PET-MAD-S 1.6 (machine-learned potential) run on CsInBrF2 (Imm2) (remark: without LO-TO splitting) finished: highest optical phonon frequency at Γ = 430 cm^-1
GGA-PBEsol run on fluorite-type CoSi2 (Fm-3m), +1.6% biaxial strain in the (001) plane (remark: without LO-TO splitting) finished: highest optical phonon frequency at Γ = 358 cm^-1
SevenNet-0 (machine-learned potential) run on LaYTi2O6 (#123) (remark: without LO-TO splitting) finished: highest optical phonon frequency at Γ = 664 cm^-1
r2SCAN+rVV10 run on 1T-titanium diselenide (remark: without LO-TO splitting) finished: highest optical phonon frequency at Γ = 303 cm^-1
MACE-MPA-0 (machine-learned potential) run on TaTeSe, free-standing 2D crystal (remark: without LO-TO splitting) finished: highest optical phonon frequency at Γ = 237 cm^-1
GFN1-xTB (tight binding) run on hexagonal diamond silicon (#194) (remark: without LO-TO splitting) finished: highest optical phonon frequency at Γ = 439 cm^-1; vs measured: highest zone-centre phonon = 516 cm⁻¹ (4-layer polytype, powder, Raman at room temperature)
PET-OMat-S (machine-learned potential) run on Co5Pt2Cu (#156) (remark: without LO-TO splitting) finished: highest optical phonon frequency at Γ = 283 cm^-1
PET-OMAD-S (machine-learned potential) run on YSc2N3 (#71), at 6 GPa (remark: without LO-TO splitting) finished: highest optical phonon frequency at Γ = 571 cm^-1
MACE-MPA-0 (machine-learned potential) run on MnFeNi6 (#123) (remark: without LO-TO splitting) finished: highest optical phonon frequency at Γ = 265 cm^-1
GGA-PBEsol run on LiCa3MgB3N6 (R-3m), +3.6% biaxial strain in the (0001) plane, other dimensions held (remark: without LO-TO splitting) finished: highest optical phonon frequency at Γ = 1707 cm^-1
SevenNet-0 (machine-learned potential) run on B3Al2Sb5 (#44) (remark: without LO-TO splitting) finished: highest optical phonon frequency at Γ = 525 cm^-1
PET-OMat-S (machine-learned potential) run on Hf2Nb3N5 (#166) (remark: without LO-TO splitting) finished: highest optical phonon frequency at Γ = 532 cm^-1